Calculated properties

crystal  space group  system  functional  volume per atom [Å3/atom]  measured
SSe₃Zr₂  Pm  -  rev-vdW-DF2  24.5  -
Nb₂ScTa₆  P3̄m1  -  GGA-PBEsol  18.0  -
Cu₃Ni  Pmm2  -  r²SCAN  11.2  -
Ag₄Co₂NbTa  P4̄m2  -  GGA-PBEsol  14.9  -
Sc6FeAl2  P-62m  -  MACE-MPA-0 (machine-learned potential)  20.6  -
Co₆NiTa₂V₂  P3m1  -  r2SCAN+rVV10  12.1  -
Hg₂Mg₄Pd  R3̄m  -  r²SCAN  20.3  -
Nb4AlSn  I422  -  r2SCAN+SOC  18.6  -
Fe₂NpSi₂  I4/mmm  +1.5% (001) biaxial strain  GGA-PBEsol  14.4  -
rock-salt neptunium monosulfide  -  +1.6% (001) biaxial strain  GGA-PBEsol  20.3  -
Ge₂LaMnPt  I4̄m2  -2% (001) biaxial strain  PET-OMat-S (machine-learned potential)  19.0  -
Al₉MoNiTa  R3  external pressure of 10 GPa  PET-OMat-S (machine-learned potential)  14.3  -
CuNi₂Ru₃  P4mm  -0.75% (001) biaxial strain  PET-OMAD-S (machine-learned potential)  12.1  -
NbW4PtAl2  Pm  -  r2SCAN+SOC  15.7  -
TaP (tantalum monophosphide)  I4₁md  -  PET-OMAD-S+D3(BJ) (machine-learned potential)  15.0  -
Mn₅NiRh₄  P3m1  -  PET-OMat-S (machine-learned potential)  12.1  -
Cu₂GeV  I4/mmm  -  LDA  12.4  -
Mo₅Nb₆Pt  Immm  -  PET-OMat-S (machine-learned potential)  16.9  -
Ca₂O₈Si₃  C2/m  -0.5% (001) biaxial strain  HSE  10.3  -
Au₂InNi₂Pd  P3m1  -  GGA-PBEsol  14.9  -
Au₃BaSi  P4/nmm  -  r2SCAN+rVV10  22.4  -
Ag₄Al₃  I4mm  +1.2% (001) biaxial strain  r²SCAN  16.7  -
Se₈W₅  C2/m  -  PET-MAD-S 1.6 (machine-learned potential)  19.8  -
Cu₂MgO₃  Pmmn  uniaxially strained by -0.5% along [100]  GGA-PBEsol  9.9  unstrained Cu2MgO3 (Pmmn): volume 9.94 Å³/atom (diffraction)